{"compound": "HfS3", "space_group": "P2_1/m", "system": "strained +1.8% in shear between [100] and [010]", "method": "r2SCAN+rVV10", "energy relative to the unstrained structure [meV atom⁻¹]": 0.785, "shear stress [GPa]": 0.686}
{"compound": "CoPS", "space_group": "Pmn2_1", "system": "+1% [100] uniaxial strain", "method": "hybrid DFT (HSE06)", "calculated E_gap [eV]": 1.24, "measured": "unstrained CoPS (pyrite-type derivative, tetragonal): band gap = 0.4 eV (298 K)"}
{"compound": "Mg4TeO7", "space_group": "R3", "method": "DFT-PBEsol", "remark": "doubtful", "directional harmonic mean hole mass ⟨1/mh*⟩⁻¹ [m₀]": 2.723}
{"compound": "RbNbO3", "space_group": "P4mm", "system": "keeping the KNbO3 lattice", "method": "DFT (r2SCAN)", "lowest zone-center optical phonon frequency (negative if imaginary) [cm^-1]": -114.5, "orientationally averaged electronic relative permittivity εr,∞": 5.258, "mean long-wavelength refractive index": 2.293, "refractive index difference ne − no": -0.216}
{"compound": "LaZrAs", "space_group": "P4/nmm", "method": "SCAN", "DOS near EF (about ±0.2 eV) [states/eV per atom]": 0.799}
{"compound": "RuCo4Al5", "space_group": "P4/mmm", "method": "hybrid DFT (HSE06)", "calculated E_gap [eV]": 0.00}
{"compound": "In3PAs2", "space_group": "I4/mmm", "method": "DFT-PBEsol", "formation energy [eV per atom]": -0.04}
{"compound": "Mn2PtNi9", "space_group": "P-3m1", "method": "MN15-L", "DOS near EF (about ±0.4 eV) [states/eV per atom]": 0.870, "spin polarisation in the vicinity of the Fermi level [%]": -67.79, "largest on-site spin moment [μB]": 4.035}
{"compound": "BeZn3Se2Te2", "space_group": "Pmm2", "system": "external pressure of 3 GPa", "method": "SCAN", "calculated E_gap [eV]": 1.90}
{"compound": "MgZnSSe", "space_group": "Pmm2", "system": "external pressure of 1 GPa", "method": "PET-MAD-S 1.6 (machine-learned potential)", "volume [A^3/atom]": 22.4}
{"compound": "VWMo2Si8", "space_group": "P4/mmm", "method": "hybrid DFT (HSE06)", "formation energy [eV per atom]": -0.48}
{"compound": "ZnGeN2", "space_group": "R-3m", "system": "biaxial ε∥ = -1%, (10-10) plane", "method": "DFT (r2SCAN)", "volume [A^3/atom]": 9.4, "measured": "unstrained ZnGeN2 (Pna21): volume = 11.40 Å³/atom (diffraction)"}